Simulation summary

When tetragonal BaCu2S2 is calculated with PBE0, the calculated band gap is 2.14 eV. When BaCu2S2 (α, Pnma) is measured, the band gap is 2.3 eV.
We ran DFT-r2SCAN on tetragonal HfH2 (-1.6% isotropic strain within the (001) plane) and found that its calculated band gap is 0.00 eV.
We ran GW (G0W0@PBE) on TiCoBi in F-43m and found that its calculated band gap is 1.27 eV.
We ran WC on ordered Ga0.5Sc0.5N in R-3m and found that its calculated band gap is 0.77 eV.
We ran TPSS on AlBAs2 in R3m (15 GPa) (remark: doubtful: so small a gap may close between the k-points) and found that its calculated band gap is 0.02 eV.
When Zr2NbB6 in R-3m is calculated with DFT-PBE, the calculated band gap is 0.00 eV.
We ran B3LYP on stishovite (SiO2) in P42/mnm (+2% axial strain in the [100] direction) and found that its calculated band gap is 7.87 eV. When unstrained SiO2 (P42/mnm) is measured, the optical gap is 8.75 eV (single crystal, 290 K, optical absorption threshold).
When TaV2B6 in R-3m is calculated with DFT-PBEsol, the calculated band gap is 0.00 eV.
When 1T-PdTe2 (-2.4% isotropic strain within the (0001) plane) is calculated with DFT-PBE, the calculated band gap is 0.00 eV. In experiments on unstrained PdTe2 (C6, P-3m1), the band gap is 0 eV (a metal, no gap).
When AlBP2 in P3m1 is calculated with HSE06@PBE, the calculated band gap is 1.09 eV.
We ran HSE06@PBE on rock-salt NaCl in Fm-3m and found that its calculated band gap is 6.47 eV. When it is measured, the band gap is 8.6 eV (298 K).
When NbSiAs in P4/nmm (6 GPa) is calculated with DFT-r2SCAN, the calculated band gap is 0.00 eV. In the lab, NbSiAs (PbFCl type, P4/nmm) at ambient pressure shows a band gap of 0 eV (a metal, no gap).